Calculated properties

* BiYO2Cl2 (space group P21/m): r²SCAN, of the electrons alone, at long wavelengths birefringence 0.186, refractive index 2.104
* cubic SrF2 (space group Fm-3m): HSE06, of the electrons alone, at long wavelengths birefringence 0.000, refractive index 1.446; vs expt.: refractive index = 1.4316 (n_infinity, electronic long-wavelength limit)
* Bi2LaO4I (space group P4/mmm): r²SCAN, of the electrons alone birefringence 0.251, refractive index 2.476
* LuCsO2 (space group P63/mmc): HSE06, of the electrons alone, at long wavelengths birefringence 0.037, refractive index 1.927
* CsCuHfS3 (space group Cmcm): r²SCAN, of the electrons alone, at long wavelengths birefringence 0.670
* HgYNaS3 (space group P21/m): r²SCAN, of the electrons alone, at long wavelengths birefringence 0.420, refractive index 2.336
* InBi2S4Cl (space group C2/m): r²SCAN, of the electrons alone birefringence 0.264, refractive index 3.014
* BiRbTe2 (space group R-3m): r²SCAN, of the electrons alone, at long wavelengths birefringence 1.118, refractive index 3.155
* BaBr2Cl4 (space group I422): r²SCAN, of the electrons alone, at long wavelengths birefringence 0.660
* 2H-MoSe2: r²SCAN, of the electrons alone, at long wavelengths birefringence 1.456, refractive index 3.576; vs expt.: size of the birefringence = 1.44 (layered, uniaxial, at 1550 nm, optically negative, spectroscopic ellipsometry), refractive index = 3.26 (2H, at 400 nm, Kramers-Kronig reflectivity)
* KCu2TaS4 (space group P2): r²SCAN, of the electrons alone, at long wavelengths birefringence 0.441, refractive index 2.137
* spinel In2MgSe4: r²SCAN, of the electrons alone, at long wavelengths birefringence 0.000, refractive index 2.612
* ferroelectric TaLiO3 (space group R3c): HSE06, of the electrons alone, at long wavelengths birefringence 0.003, refractive index 2.080; vs expt.: size of the birefringence = 0.002 (stoichiometric composition), refractive index = 2.18 (at 633 nm, zero field)
* Re2Bi4O13 (space group P1): r²SCAN, of the electrons alone, at long wavelengths birefringence 0.350, refractive index 2.183
* LiZnBO3 (space group P-1): r²SCAN, of the electrons alone birefringence 0.071, refractive index 1.726
* ScI3Cl2 (space group C2/m): r²SCAN, of the electrons alone, at long wavelengths birefringence 0.767, refractive index 2.276